Computed values

[r²SCAN+U] cubic KLaBiSb3O11 (P23): calculated minimum direct energy gap = 1.80 eV
[HSE06] tetragonal TlPO3 (P-421c): calculated minimum direct energy gap = 4.62 eV, calculated band gap with SOC = 4.32 eV, mass density = 5.47 g/cm^3, energy relative to competing phases = -112 meV/atom
[HSE06] orthorhombic Ge5As4 (Pnma): calculated minimum direct energy gap = 1.90 eV, calculated band gap with SOC = 1.83 eV
[HSE06] Ba5Sr12ZnFe12N24 (P1): calculated minimum direct energy gap = 1.81 eV
[HSE06] monoclinic RaSc2O4 (P21): calculated minimum direct energy gap = 5.15 eV, calculated band gap with SOC = 5.10 eV, mass density = 4.74 g/cm^3, energy relative to competing phases = 101 meV/atom
[HSE06] orthorhombic SrSi (P212121): calculated minimum direct energy gap = 0.91 eV, calculated band gap with SOC = 0.73 eV
[HSE06] trigonal Ni2GeAs2TeO12 (P312): calculated minimum direct energy gap = 4.48 eV, mass density = 5.71 g/cm^3, energy relative to competing phases = 125 meV/atom
[r²SCANh] La9Ta2PoO21 (P1): calculated minimum direct energy gap = 3.36 eV, mass density = 7.05 g/cm^3, energy relative to competing phases = 25 meV/atom
[HSE06] tetragonal Sr4Bi2O (I4mm): calculated minimum direct energy gap = 1.60 eV
[r2SCAN] Cs3VS4 (Pnma): calculated minimum direct energy gap = 2.13 eV
[HSE06] tetragonal In2Se2S (I41/amd): calculated minimum direct energy gap = 1.49 eV
[r²SCAN+rVV10] tetragonal SnS (P-4), no spin: calculated minimum direct energy gap = 1.26 eV [expt.: SnS (orthorhombic puckered-layer (Pmcn), Pnma): smallest direct gap 1.28 eV (300 K, polarized reflection/transmission)]